| formula | space group | system | observed | functional | remark | result |
|---|---|---|---|---|---|---|
| As4 Si3 | I-42m, #121 | (1 1 0) surface plane | - | r2SCAN+rVV10 | - | surface energy 0.93 J/m2 |
| ErZnGe | P63/mmc | elements: metals | - | r2SCAN meta-GGA | - | energy of the cheapest swap of two unlike atoms 0.66 eV |
| orthorhombic Ni4B3 | - | interstitial Al (Al_i) | - | r2SCAN meta-GGA | with one B atom pushed out of its site | voltage for one added Al atom -0.67 V; volume that one added Al atom takes up 17.4 Å³ |
| Co1 Ru5 Sc6 | Immm, #71 | (0 1 1) surface plane | - | r2SCAN meta-GGA | on (011), O next to Sc, H to Co and Sc | barrier to splitting adsorbed H2O in r2SCAN 0.19 eV; transition-state energy for splitting H2O in r2SCAN -0.829 eV |
| As2 Bi4 Se3 | P-3m1, #164 | interstitial Cu (Cu_i) | - | the study of a defect (r2SCAN+rVV10, against HSE06's band edges) | - | defect's formation energy in mid-gap, under the growth that favours it 0.23 eV; interstitial's formation energy in mid-gap, from its element 0.23 eV |
| Cd1 Hg3 S4 | I-42m, #121 | - | - | r2SCAN+rVV10 | - | calculated band gap 0.19 eV |
| Ca2 Ni12 P7 | P-6, #174 | - | - | r2SCAN meta-GGA | - | density 6.48 g/cm³; energy above competing phases 17 meV/atom; cohesive energy 4.70 eV/atom; states at Fermi level 0.70 per eV per atom |
| tetracyanoethylene | P2_1/c, #14 | - | - | r2SCAN+rVV10 | - | volume 14.9 Å³/atom |
| Ca1 Ge3 S4 | Pm, #6 | - | - | r2SCAN+rVV10 | - | net moment 0.00 μB/atom |
| N3 Sc2 Ti1 | P-3m1, #164 | - | - | r2SCAN meta-GGA | - | volume 10.6 Å³/atom |
| Co2 Ga1 Ge2 | P-3m1, #164 | (11-20) surface plane, spin-restricted | - | r2SCAN meta-GGA | - | surface energy 1.19 J/m2 |
| V3N2 | R-3c | interstitial Cl | - | r2SCAN meta-GGA | with one N atom pushed out of its site | volume that one added Cl atom takes up 16.2 Å³ |
| Ba4Nb2O9 | P321 | - | - | HSE06 hybrid DFT | - | calculated least direct gap 5.25 eV; calculated band gap with spin-orbit coupling 5.18 eV |
| Al2 Ge1 Hf1 | I4/mmm, #139 | (1 0 1) surface plane | - | r2SCAN meta-GGA | - | work function 4.26 eV |
| Cr2 Li3 Mn1 O6 | P-1, #2 | - | - | r2SCAN meta-GGA | - | net moment 0.00 μB/atom |
| N4 Sc3 Ta1 | P6_3/mmc, #194 | - | - | the RPA on formation and cohesion (on r2SCAN's orbitals) | - | formation energy by the RPA -1.93 eV per atom; cohesive energy by the RPA 6.80 eV per atom |
| kesterite-type CuZn2InS4 | - | - | - | HSE06 hybrid DFT | - | calculated least direct gap 2.02 eV |
| Br12 La7 Te1 | R-3, #148 | - | - | r2SCAN+rVV10 | - | bulk modulus 22 GPa |
| Ir2 La1 Si2 | P4/nmm, #129 | - | Ir2 La1 Si2 (I4/mmm): volume 17.18 Å³/atom (diffraction) | r2SCAN meta-GGA | - | volume 17.6 Å³/atom |
| Cd1 Mg2 O4 Zn1 | I-42m, #121 | - | - | G₀W₀@r2SCAN | - | calculated band gap by G0W0 3.67 eV |
| YGa2 | P6/mmm | - | - | r2SCAN+rVV10 | - | elongation of the equilibrium shape 1; flatness of the equilibrium shape 1.07; mean surface energy of the equilibrium shape 1.35 J/m²; formation energy of a 5 nm particle -0.563 eV per atom; sphericity of the equilibrium shape 0.92 |
| Cr3MnGa2 | P4mm | - | - | r2SCAN meta-GGA | - | energy of formation -0.09 eV/atom |
| Ca1 Cd2 | Imma, #74 | - | - | r2SCAN meta-GGA | - | energy of formation -0.37 eV/atom |
| La2 N1 | R-3m, #166 | - | - | r2SCAN meta-GGA | - | largest atomic moment 0.09 μB; magnetisation 0.11 T; size of the spin polarisation at Fermi level 28 % |